Formula  Space group  Case  expt.  Functional  Remark  Result
Ga5Al3P5As3  Pm  O substituting for P (site 5 of 5), 1 in 10  -  GGA-PBEsol  -  ΔE_sub -1.22 eV
B19 WIr  -  -  a = 4.452, b = 2.76, c = 4.811 Å (diffraction, on the paper's own axes)  r²SCAN  -  lattice constant a 4.456 angstrom; cell parameter along the b axis 2.766 angstrom; lattice constant c 4.826 angstrom; volumetric mass density 20.99 g/cm3; average nearest-neighbor distance 2.721 angstrom; shortest interatomic distance 2.721 angstrom
FeGeOSe  No. 29  2D sheet, 2 layers  -  HSEsol  not the ground state; doubtful: the cells may differ in a second way, such as a distortion that only some of them made, so their differences needn't come from the stated change  electron affinity 3.87 eV
ZnTe  No. 181  tin replacing zinc, 1 in 12  undoped ZnTe (cubic, F-43m): band gap 2.26 eV (300 K)  HSE  -  calculated width of the largest electronic gap close to E_F 0.795 eV; calculated E_gap (HOMO-LUMO) 0.795 eV